SevenNet-l3i5 (machine-learned potential) run on GaAl₃Ag₄Zr₄ (Imm2) finished: shear modulus (VRH average) = 42.85 GPa, Young's modulus (Voigt–Reuss–Hill average) = 113.3 GPa, maximum zone-centre phonon frequency ω_max of the modelled cell = 288.4 1/cm, Poisson's ratio (Hill) = 0.322, longitudinal sound velocity vl (polycrystalline) = 4.816 km/s, transverse sound velocity vt of the polycrystalline aggregate = 2.466 km/s
PET-OMAD-S (machine-learned potential) run on AlPt₂W (P4/mmm) finished: shear modulus (VRH average) = 104.1 GPa, Young's modulus (Voigt–Reuss–Hill average) = 273.4 GPa, single-crystal elastic constant C11 = 421.2 GPa, single-crystal elastic constant C12 = 129.4 GPa, single-crystal elastic constant C13 = 187.5 GPa, single-crystal elastic constant C33 = 351.0 GPa
PET-MAD-S 1.6 (machine-learned potential) run on Ba₄SSe₃ (R3̄m) finished: shear modulus (VRH average) = 24.85 GPa, Young's modulus (Voigt–Reuss–Hill average) = 61.97 GPa, single-crystal elastic constant C11 = 72.55 GPa, single-crystal elastic constant C12 = 22.00 GPa, single-crystal elastic constant C13 = 28.16 GPa, single-crystal elastic constant C33 = 65.35 GPa
DFT-r2SCAN run on GaAl3PAs3 (Pm) finished: shear modulus (VRH average) = 47.50 GPa, Young's modulus (Voigt–Reuss–Hill average) = 118.7 GPa, Poisson's ratio (Hill) = 0.250, Vickers hardness predicted by an empirical model = 7.173 GPa, longitudinal sound velocity vl (polycrystalline) = 6.123 km/s
PET-OMat-S (machine-learned potential) run on Zr₂Y₄C₅N (Cm) finished: shear modulus (VRH average) = 88.90 GPa, Young's modulus (Voigt–Reuss–Hill average) = 223.4 GPa, maximum zone-centre phonon frequency ω_max of the modelled cell = 551.8 1/cm, enthalpy of mixing ΔH_mix from the P3̄m1 end members Y₂ZrN₃ and Y₂ZrC₃ = 2.893 meV/atom, Poisson's ratio (Hill) = 0.257, longitudinal sound velocity vl (polycrystalline) = 6.913 km/s
PET-OMat-S (machine-learned potential) run on AlNaTe₂ (P3̄m1) finished: shear modulus (VRH average) = 21.06 GPa, Young's modulus (Voigt–Reuss–Hill average) = 53.73 GPa, single-crystal elastic constant C11 = 73.20 GPa, single-crystal elastic constant C12 = 26.39 GPa, single-crystal elastic constant C13 = 20.59 GPa, single-crystal elastic constant C33 = 77.90 GPa
SevenNet-0+D3(BJ) (machine-learned potential) run on TaGaO₄ (C2/m) finished: shear modulus (VRH average) = 59.29 GPa, Young's modulus (Voigt–Reuss–Hill average) = 159.6 GPa, maximum zone-centre phonon frequency ω_max of the modelled cell = 907.3 1/cm, Poisson's ratio (Hill) = 0.346, longitudinal sound velocity vl (polycrystalline) = 6.060 km/s, transverse sound velocity vt of the polycrystalline aggregate = 2.940 km/s
SevenNet-l3i5 (machine-learned potential) run on ZnCs₂Cl₅ (P4/mmm) finished: shear modulus (VRH average) = 3.93 GPa, Young's modulus (Voigt–Reuss–Hill average) = 10.37 GPa, single-crystal elastic constant C11 = 14.93 GPa, single-crystal elastic constant C12 = 3.18 GPa, single-crystal elastic constant C13 = 8.84 GPa, single-crystal elastic constant C33 = 18.97 GPa
PET-MAD-S 1.6 (machine-learned potential) run on AlGaCaS₄ (P4/nbm) finished: shear modulus (VRH average) = 24.06 GPa, Young's modulus (Voigt–Reuss–Hill average) = 60.55 GPa, single-crystal elastic constant C11 = 61.14 GPa, single-crystal elastic constant C12 = 30.14 GPa, single-crystal elastic constant C13 = 18.84 GPa, single-crystal elastic constant C33 = 129.4 GPa
DFT-PBEsol run on ZnMg₃Cl₈ (C2) finished: shear modulus (VRH average) = 2.57 GPa, Young's modulus (Voigt–Reuss–Hill average) = 6.39 GPa, maximum zone-centre phonon frequency ω_max of the modelled cell = 373.1 1/cm, enthalpy of mixing ΔH_mix from the I4̄2d end members ZnCl₂ and MgCl₂ = 0.480 meV/atom, Poisson's ratio (Hill) = 0.242, longitudinal sound velocity vl (polycrystalline) = 1.945 km/s
DFT-PBEsol run on Mg₂Hg₄SeTe₅ (Cm) finished: shear modulus (VRH average) = 13.16 GPa, Young's modulus (Voigt–Reuss–Hill average) = 35.64 GPa, maximum zone-centre phonon frequency ω_max of the modelled cell = 255.2 1/cm, Poisson's ratio (Hill) = 0.354, longitudinal sound velocity vl (polycrystalline) = 2.976 km/s, transverse sound velocity vt of the polycrystalline aggregate = 1.414 km/s
SevenNet-l3i5 (machine-learned potential) run on Cu₂PS₄ (I4̄2m) finished: shear modulus (VRH average) = 13.01 GPa, Young's modulus (Voigt–Reuss–Hill average) = 35.26 GPa, single-crystal elastic constant C11 = 48.32 GPa, single-crystal elastic constant C12 = 29.95 GPa, single-crystal elastic constant C13 = 41.22 GPa, single-crystal elastic constant C33 = 60.07 GPa
SevenNet-0 (machine-learned potential) run on Zn₂Pt₂Ba (I4/mmm) finished: shear modulus (VRH average) = 20.03 GPa, Young's modulus (Voigt–Reuss–Hill average) = 55.63 GPa, single-crystal elastic constant C11 = 104.0 GPa, single-crystal elastic constant C12 = 59.88 GPa, single-crystal elastic constant C13 = 80.50 GPa, single-crystal elastic constant C33 = 113.2 GPa
DFT (LDA) run on AlAs finished: shear modulus (VRH average) = 41.19 GPa, Young's modulus (Voigt–Reuss–Hill average) = 104.6 GPa, single-crystal elastic constant C11 = 112.8 GPa, single-crystal elastic constant C12 = 57.10 GPa, single-crystal elastic constant C44 = 53.58 GPa [lab value: shear modulus = 42.4 GPa, Young's modulus = 116 GPa, C11 = 119.9 GPa (zincblende), C12 = 57.2 GPa (zinc blende, 300 K), C44 = 59.5 GPa (zinc blende, 300 K)]
PET-MAD-S 1.6 (machine-learned potential) run on Zn₂HgCdSe₃Te (P1) finished: shear modulus (VRH average) = 20.02 GPa, Young's modulus (Voigt–Reuss–Hill average) = 52.99 GPa, maximum zone-centre phonon frequency ω_max of the modelled cell = 209.1 1/cm, enthalpy of mixing ΔH_mix from the C2 end members Cd₂Zn₂Se₃Te and Hg₂Zn₂Se₃Te = -0.472 meV/atom, Poisson's ratio (Hill) = 0.324, longitudinal sound velocity vl (polycrystalline) = 3.528 km/s
PET-OMAD-S (machine-learned potential) run on YScN₂ (Cmmm) finished: shear modulus (VRH average) = 131.6 GPa, Young's modulus (Voigt–Reuss–Hill average) = 314.7 GPa, Poisson's ratio (Hill) = 0.196, longitudinal sound velocity vl (polycrystalline) = 8.134 km/s, transverse sound velocity vt of the polycrystalline aggregate = 5.002 km/s, Debye temperature from elastic constants = 702.9 K
PET-OMat-S (machine-learned potential) run on MoWNbTa (P4mm) finished: shear modulus (VRH average) = 59.72 GPa, Young's modulus (Voigt–Reuss–Hill average) = 164.6 GPa, single-crystal elastic constant C11 = 340.5 GPa, single-crystal elastic constant C12 = 166.2 GPa, single-crystal elastic constant C13 = 166.7 GPa, single-crystal elastic constant C33 = 342.3 GPa [lab value: MoWNbTa (alloy, Im-3m): Young's modulus = 220 GPa (296 K, static compression test)]
vdW-DF-cx run on NaPbIrH6 (F-43m) finished: shear modulus (VRH average) = 17.32 GPa, Young's modulus (Voigt–Reuss–Hill average) = 45.70 GPa, single-crystal elastic constant C11 = 70.10 GPa, single-crystal elastic constant C12 = 28.26 GPa, single-crystal elastic constant C44 = 15.26 GPa
PET-OMAD-S (machine-learned potential) run on HfTaTiSi6 (P2) finished: shear modulus (VRH average) = 103.6 GPa, Young's modulus (Voigt–Reuss–Hill average) = 252.7 GPa, Poisson's ratio (Hill) = 0.220, longitudinal sound velocity vl (polycrystalline) = 6.304 km/s, transverse sound velocity vt of the polycrystalline aggregate = 3.779 km/s, Debye temperature from elastic constants = 508.7 K
PET-OMAD-S (machine-learned potential) run on AlGaAu₂O₄ (Pmma) finished: shear modulus (VRH average) = 69.05 GPa, Young's modulus (Voigt–Reuss–Hill average) = 183.0 GPa, Poisson's ratio (Hill) = 0.325, longitudinal sound velocity vl (polycrystalline) = 5.161 km/s, transverse sound velocity vt of the polycrystalline aggregate = 2.627 km/s, Debye temperature from elastic constants = 388.2 K
SevenNet-l3i5 (machine-learned potential) run on Zn₃AgLa₂ (Cm) finished: shear modulus (VRH average) = 14.22 GPa, Young's modulus (Voigt–Reuss–Hill average) = 38.93 GPa, Poisson's ratio (Hill) = 0.369, longitudinal sound velocity vl (polycrystalline) = 3.154 km/s, transverse sound velocity vt of the polycrystalline aggregate = 1.438 km/s, Debye temperature from elastic constants = 168.7 K
PET-OMat-S (machine-learned potential) run on Ta2WTiC4 (Amm2) finished: shear modulus (VRH average) = 132.8 GPa, Young's modulus (Voigt–Reuss–Hill average) = 342.6 GPa, Poisson's ratio (Hill) = 0.290, longitudinal sound velocity vl (polycrystalline) = 6.123 km/s, transverse sound velocity vt of the polycrystalline aggregate = 3.330 km/s, Debye temperature from elastic constants = 495.5 K
MACE-MPA-0 (machine-learned potential) run on SnZrFeLiO₆ (R3) (remark: not the ground state) finished: shear modulus (VRH average) = 59.32 GPa, Young's modulus (Voigt–Reuss–Hill average) = 154.2 GPa, single-crystal elastic constant C11 = 223.4 GPa, single-crystal elastic constant C12 = 103.4 GPa, single-crystal elastic constant C13 = 73.39 GPa, single-crystal elastic constant C33 = 210.0 GPa
vdW-DF3-opt2 run on AsSeBr (P2₁/m) finished: shear modulus (VRH average) = 11.61 GPa, Young's modulus (Voigt–Reuss–Hill average) = 29.95 GPa, Poisson's ratio (Hill) = 0.290